PET-OMAD-S (machine-learned potential) gives ordered Rb<sub>0.25</sub>Li<sub>0.75</sub>AlH (space group No. 6) a ΔH$_f$ of -0.06 eV/atom. SCAN+rVV10 predicts that BaV$_4$O$_6$ (space group P4/mmm, no. 123) has a ΔH$_f$ of -2.70 eV/atom. hybrid DFT (HSE06) predicts that chalcopyrite silver gallium telluride has a V/N of 30.8 Å³/atom. In the lab, it shows a volume of 29.51 Å³/atom (diffraction). LAK gives PtAu15 (space group P-6m2) a ΔH$_f$ of 0.01 eV/atom. r2SCAN+D3(BJ) predicts that Nb$_3$VSe$_{10}$ (space group Pm, no. 6) (+2% equibiaxial strain in (001)) has a strain perpendicular to the (001) plane of -2.593 %. hybrid DFT (HSE06) predicts that MgPbSnS$_3$ (space group P3m1, no. 156) has a calculated lowest direct band-gap energy E$_{dir}$ of 0.977 eV. TM gives PbSe2 (space group Fm-3m) a ΔH$_f$ of 0.13 eV/atom. MACE-MPA-0 (machine-learned potential) predicts that Ga$_4$NP$_3$ (space group P3m1, no. 156) has a V/N of 18.6 Å³/atom. DFT (PBEsol) gives Fe2PtNi9 (space group Cmmm) a lattice constant a of 5.003 Å, a unit-cell edge length b of 15.00 Å, a lattice parameter c of 3.507 Å, a ρ of 10.53 g/cm^3, a mean distance to the closest neighbouring atom of 2.447 Å and a minimum first-shell coordination distance d$_{min}$ of Pt of 2.501 Å. hybrid DFT (HSE06) predicts that In$_3$Ga$_3$NP$_4$As (space group P1, no. 1) has a maximum first-shell Ga–neighbour separation r$_{max}$ of 2.407 Å. DFT (r2SCAN) predicts that Cs3SO4H (space group P-43m) (+2% uniaxial strain along [111], other dimensions held) has a m$_e$* of 0.54 m_e. DFT (r2SCAN) predicts that Fe$_5$Ni$_6$Al (space group Immm, no. 71) (+1.5% [001] uniaxial strain, lateral dimensions fixed) has a magnetic moment of 1.45 μB per atom. PBE0 predicts that MgHgCdS$_3$ (space group P3m1, no. 156) (constrained to the MgHgZnS$_3$ lattice) has a calculated lowest direct band-gap energy E$_{dir}$ of 2.523 eV. PET-OMat-S (machine-learned potential) gives Co$_2$AuCuN (space group P4/mmm, no. 123) (remark: not the ground state) a ΔH$_f$ of 0.05 eV/atom. DFT (r2SCAN) gives Ta5WMn4 (space group P4/mmm) a V/N of 14.7 Å³/atom. DFT (r2SCAN) gives CaCuP (space group Amm2) a near-Fermi-level density of states (DOS, window half-width ≈ 0.4 eV) of 0.228 states/eV per atom. TM gives TaPt$_4$S$_7$Se$_3$ (space group P3m1, no. 156) a near-Fermi-level density of states (DOS, window half-width ≈ 0.4 eV) of 0.202 states/eV per atom. DD-r2SCANH gives Sr4Ga6O12S (space group I-43m) a calculated lowest direct band-gap energy E$_{dir}$ of 5.248 eV and a median optical transition energy of 11.94 eV. DFT (r2SCAN) gives LiIrSn$_2$O$_6$ (space group R3, no. 146) a ΔH$_f$ of -1.56 eV/atom. MACE-MPA-0 (machine-learned potential) predicts that bridgmanite (magnesium metasilicate) has a V/N of 8.4 Å³/atom. Experiment gives it a volume of 8.13 Å³/atom (diffraction). GLLB-SC predicts that H$_2$Ca$_2$O$_3$ (space group P$\bar{3}$m1, no. 164) (+1.6% strain applied along the [11$\bar{2}$0] axis) has a calculated band gap E$_g$ of 7.59 eV. HISS gives C$_2$H$_2$N$_2$S$_2$ (space group Pbca, no. 61) (at p = 3 GPa) (remark: doubtful: the cells may differ in a second way, such as a distortion that only some of them made, so their differences needn't come from the stated change) a calculated band gap E$_g$ of 4.12 eV. r2SCAN+D3(BJ) predicts that Bi$_2$Se$_2$Te (space group R3m, no. 160) (+2% equibiaxial strain in (0001)) has a calculated lowest direct band-gap energy E$_{dir}$ of 0.447 eV. When unstrained Bi2Se2Te (alloy, R-3m) is measured, the band gap is 0.25 eV (ARPES at 10-80 K). GW (G₀W₀@HSE06) gives Ba3ZnSe4 (space group R-3c) a strong optical absorption onset E$_{onset}$ at 10 μm⁻¹ of 3.885 eV, an optical reflectance for 589 nm light of 15.34 %, a n at 589 nm of 2.288, an extinction coefficient κ (λ = 589 nm) of 0.000, a n at 193 nm of 2.796 and an extinction coefficient κ (λ = 193 nm) of 1.493. r2SCAN+D3(BJ) gives Hf$_2$Sn$_3$Se$_{10}$ (space group C2/m, no. 12) a V/N of 26.1 Å³/atom. DFT (PBEsol) predicts that LiSnNO (space group Pmmn) has a lattice constant a of 3.149 Å, a unit-cell edge length b of 4.303 Å, a lattice parameter c of 6.303 Å, a ρ of 6.054 g/cm^3 and a mean distance to the closest neighbouring atom of 2.149 Å. DFT (r2SCAN) predicts that magnesium boron nitride (space group P4/mmm, no. 123) (-0.75% equibiaxial strain in (100)) has a calculated lowest direct band-gap energy E$_{dir}$ of 0.724 eV. PET-MAD-S 1.6+D3(BJ) (machine-learned potential) predicts that AuC$_6$F$_5$ (space group Cmcm, no. 63) has a V/N of 13.1 Å³/atom. DFT (PBEsol) predicts that Mo$_3$TaC$_2$N$_2$ (space group R$\bar{3}$m, no. 166) has a near-Fermi-level density of states (DOS, window half-width ≈ 0.2 eV) of 0.539 states/eV per atom. HSE06@PBE predicts that Ga$_4$Se$_3$S (space group Cm, no. 8) has a calculated band gap E$_g$ of 1.89 eV. HSE06+D3 predicts that C8H8ClNO6 (space group P-1) has a lattice constant a of 4.985 Å, a unit-cell edge length b of 8.401 Å, a lattice parameter c of 12.35 Å, a ρ of 1.714 g/cm^3, a mean distance to the closest neighbouring atom of 1.166 Å and a minimum first-shell coordination distance d$_{min}$ of H of 0.987 Å. DFT (r2SCAN) predicts that Pd$_5$PtSn$_8$ (space group P2/m, no. 10) (under +3.6% shear between [001] and [010]) has a near-Fermi-level density of states (DOS, window half-width ≈ 0.4 eV) of 0.339 states/eV per atom, a strain energy per atom of 3.489 meV per atom and a σ$_{shear}$ of 1.473 GPa.